Simulation summary

r2SCAN+SOC run on monoclinic AuPS2 in #6 finished: valence spin splitting = 10 meV, conduction spin splitting = 59 meV
DFT (r2SCAN) run on KInGa2Br8 in P-3 finished: r2SCAN gap without the coupling = 3.09 eV
r2SCAN+rVV10 run on cubic Cr4GaTe8 in #216 finished: field gradient Vzz (Ga) = 0.00 ×10²¹ V/m², field gradient Vzz (Cr) = -0.47 ×10²¹ V/m², field gradient's asymmetry (Cr) = 0.00, quadrupole coupling size (Cr) = 1.69 MHz, highest NQR line (Cr) = 0.845 MHz
r2SCAN+rVV10 run on monoclinic HfPm2Rb2Te6 in #12 finished: nearest neighbours (Hf–Te) = 2.92 Å, nearest neighbours (Pm–Te) = 3.14 Å, nearest neighbours (Rb–Te) = 3.60 Å
DFT (r2SCAN) run on LaZn11Ga in C2/m finished: shear modulus = 53.9 GPa, Young's modulus = 134 GPa, Poisson ratio = 0.24, density = 7.45 g/cm³, hydrostatic bulk modulus = 85.5 GPa, universal anisotropy index = 0.33
r2SCAN shifted to the HSE06 gap run on rhombohedral UGd6O12 finished: refractive index at 589 nm (across c) = 2.07, refractive index at 589 nm (along c) = 2.02
DFT (r2SCAN) run on tetragonal Ti3Er2Si4 in #92 finished: volume = 17.6 Å³/atom; vs measured: volume = 17.21 Å³/atom (diffraction)
r2SCAN shifted to the HSE06 gap run on monoclinic WCd2AgO6 in #12 finished: calculated onset above band gap = 0.14 eV, onset of direct absorption at 10 per μm = 2.01 eV, direct absorption at 589 nm = 36 per μm, efficiency of an ideal solar cell 0.5 μm thick by direct absorption = 9.6 %